{"formula": "layered hexagonal AlN", "sg": "P63/mmc", "lab value": "AlN (P63mc): volume 10.43 Å³/atom (diffraction)", "xc": "r2SCAN+rVV10", "atomic volume [A^3/atom]": 9.7}